DFT results

QSGW gives ScSiTe3 [P-31m] a computed energy gap of 1.6 eV.

MEAM (force field) predicts that MoPd4 [R-3m] has a lowest ω_opt(Γ) (< 0 if imaginary) of 57.97 1/cm.

GW (G0W0 from r²SCAN) gives In2AlN3 [P6_3mc] a computed minimum direct band gap of 1.354 eV.

HISS gives Co3Si [Pm-3m] a volume per atom of 12 Å³/atom.

r²SCAN predicts that BaCu2S2 [I4_1/amd] has a cell length a of 6.396 Å, a lattice constant c of 12.22 Å, a ρ_calc of 4.364 g/cc, a mean nearest-neighbour distance of 2.344 Å, a shortest Cu–neighbor distance in the first coordination shell of 2.140 Å and a d_max from Cu to its first coordination shell of 2.140 Å.

GGA-PBEsol gives LaNiGe [P-6m2] a ρ × λ (directional average) of 12.34 10⁻¹⁶ Ω m², a basal-plane ρλ of 9.931 10⁻¹⁶ Ω m², a ρ × λ parallel to the c axis of 23.93 10⁻¹⁶ Ω m², a Poisson's ratio (Hill) of 0.393, a polycrystalline longitudinal sound velocity of 4.131 km s⁻¹ and a transverse wave speed c_T in a polycrystalline solid of 1.738 km s⁻¹.

GGA-PBEsol predicts that CoNi3Si8 [Pm-3m] (-1.5% uniaxial strain along [110]) has an electronic DOS in a window of about ±0.4 eV centered on the Fermi energy of 0.171 states/eV per atom, a total energy per atom referenced to zero strain of 1.980 meV/atom and a uniaxial normal stress (compression negative) of -3.296 GPa.

GGA-PBEsol predicts that V2MoO8 [Cmm2] has a volume per atom of 13 Å³/atom. Measurements on it find a volume of 13.18 Å³/atom (diffraction).

MACE-MPA-0 (machine-learned potential) gives LaCuIn [P6_3/mmc] a lowest ω_opt(Γ) (< 0 if imaginary) of -27.15 1/cm.

HSE06+D3(BJ) predicts that Hf2TaSe4Te2 [P3m1] has an electronic DOS in a window of about ±0.2 eV centered on the Fermi energy of 0.297 states/eV per atom.

r²SCAN gives Ca2YCu3 [P4/mmm] (on the lattice of Ca2YZn3) a phonon-induced electrical resistivity parallel to the basal plane at 300 K of 23.86 μΩ-cm, a ρ_ph(300 K) along c of 41.67 μΩ-cm, a λ_ep of 0.522 and an electron MFP at 300 K of 4.562 nm.

GGA-PBEsol predicts that CoBi2O6 [P-31m] (remark: doubtful: the cells may be in different spin or electronic states, so their differences needn't come from the stated change) has a maximum atom-resolved spin moment of 1.958 μB.